Calculated properties

HISS+SOC predicts that the (0001) surface of Rh2Pd (space group P-3m1) (6.6 Å film) has a D(E) averaged from about 0.2 eV below to about 0.2 eV above E<sub>F</sub> of 0.855 states/eV per atom. r2SCAN+D3(BJ)-ATM gives tetragonal Ti<sub>2</sub>Mo<sub>2</sub>Ru (space group I4/mmm) a D(E) averaged from about 0.2 eV below to about 0.2 eV above E<sub>F</sub> of 0.470 states/eV per atom. HSE06 gives a (100)-oriented tetragonal MoCo<sub>3</sub>Ni<sub>4</sub> surface (space group I4/mmm) (8.7-Å-thick slab) a magnetization M of 1.2 μB/atom. r2SCAN+D3(BJ) gives a neutral vacancy on the Mg sublattice (VMg) in orthorhombic MgSe<sub>2</sub> (space group Pnnm) (24-atom cell, Se-rich growth conditions) a defect formation enthalpy ΔH<sub>f</sub> of 1.7 eV. r²SCAN gives a (100)-oriented monoclinic Ta<sub>5</sub>Pt surface (space group C2/m) (4.8-Å-thick slab) a vacuum work function of 3.6 eV. HSEsol gives the (100) surface of LaSnO (space group P4/nmm) (4.0 Å film) (remark: doubtful: it includes the strain energy of another functional's geometry) a surface energy of 0.8 J m⁻². r²SCAN predicts that a (11-20)-oriented trigonal LaAu<sub>2</sub>ZnGa<sub>2</sub> surface (space group P-3m1) (8.8-Å-thick slab) has a D(E) averaged from about 0.2 eV below to about 0.2 eV above E<sub>F</sub> of 0.596 states/eV per atom. r²SCAN predicts that orthorhombic ZrSnS<sub>4</sub> (space group Imma) has a formation energy per atom of -1.1 eV per atom. r²SCAN gives Zr substituting for Nb (15-fold site) in Nb5AlSn2 (space group C2/c) (1 in 20) (remark: doubtful: the cells may differ in a second way, such as a distortion that only some of them made, so their differences needn't come from the stated change) a D(E) averaged from about 0.4 eV below to about 0.4 eV above E<sub>F</sub> of 0.587 states/eV per atom. r²SCAN gives a (110)-oriented tetragonal Pt<sub>3</sub>CuAl<sub>2</sub> surface (space group P4/mmm) (4.0-Å-thick slab) (remark: doubtful) a D(E) averaged from about 0.2 eV below to about 0.2 eV above E<sub>F</sub> of 0.304 states/eV per atom. HSE06 predicts that Sr substituting for Ca (SrCa) in tetragonal CaPdBN (space group P4/nmm) (1-in-16 replacement) (remark: doubtful: it includes the strain energy of another functional's geometry) has a substitutional energy of 0.3 eV. SG4 predicts that a (11-20)-oriented rhombohedral Be<sub>6</sub>NiZn surface (space group R-3m) (5.5-Å-thick slab) has a D(E) averaged from about 0.2 eV below to about 0.2 eV above E<sub>F</sub> of 0.374 states/eV per atom. LDA gives a (11-20)-oriented surface of rhombohedral ZnO (zinc oxide) (space group R3m) (9.7-Å-thick slab) (remark: doubtful: it includes the strain energy of another functional's geometry) a surface energy of 1.5 J m⁻². WC gives a (001)-oriented orthorhombic Al<sub>2</sub>GeO<sub>5</sub> surface (space group Cmcm) (4.7-Å-thick slab) an EA of 3.4 eV. WC predicts that a (100)-oriented tetragonal Pb<sub>4</sub>CdS<sub>3</sub>Se<sub>2</sub> surface (space group I4mm) (4.2-Å-thick slab) has an EA of 3.3 eV. MS0 predicts that substitutional Hf (HfAg) in hcp silver (1-in-36 replacement) has a D(E) averaged from about 0.4 eV below to about 0.4 eV above E<sub>F</sub> of 0.320 states/eV per atom. GGA-PBEsol gives As substituting for P in Hf2PSe (space group R3m) (25% As) a D(E) averaged from about 0.4 eV below to about 0.4 eV above E<sub>F</sub> of 0.585 states/eV per atom. HISS gives the (010) surface of Sc2S3 (space group Fddd) (7.7 Å film) a calculated E<sub>gap</sub> of 2.6 eV. Experiment gives bulk Sc2S3 (Fddd) a band gap of 2.53 eV (powder, diffuse reflection spectroscopy). GGA-PBEsol gives a neutral La vacancy in LaYOs4 (space group F-43m) (48-atom cell) a D(E) averaged from about 0.4 eV below to about 0.4 eV above E<sub>F</sub> of 1.134 states/eV per atom. r²SCAN predicts that Bi substituting for Sb in NiAs-type CoSb (space group P63/mmc) (1 in 16) has a substitutional energy of 0.9 eV. GGA-PBEsol predicts that monoclinic ordered Sr<sub>0.5</sub>Ca<sub>0.5</sub>TaNO<sub>2</sub> (space group Pm) has a hole effective mass m<sub>h</sub>* harmonically averaged over directions of 0.710 m₀, a G<sub>VRH</sub> of 89.12 GPa, an isotropic Young's modulus in the Voigt–Reuss–Hill (VRH) scheme of 225.9 GPa, a highest phonon frequency at q = 0 for the cell used in the calculation of 966.1 cm⁻¹, a Poisson's ratio (Hill) of 0.268 and a longitudinal wave speed c<sub>L</sub> in a polycrystal of 6.112 km s⁻¹. HSE06@PBE gives an ultrathin sheet of trigonal ordered In<sub>0.5</sub>Ga<sub>0.5</sub>Se (space group P3m1) (1-layer) a calculated minimum direct band gap of 2.419 eV. HSE06 predicts that a (11-20)-oriented rhombohedral BaPd<sub>2</sub>Ge surface (space group R-3m) (8.7-Å-thick slab) has a calculated E<sub>gap</sub> of 0.0 eV. LDA gives Br substituting for B (BrB) (6-fold site) in hexagonal Ru<sub>2</sub>B<sub>3</sub> (space group P6<sub>3</sub>/mmc) (1-in-24 replacement) a D(E) averaged from about 0.4 eV below to about 0.4 eV above E<sub>F</sub> of 0.379 states/eV per atom.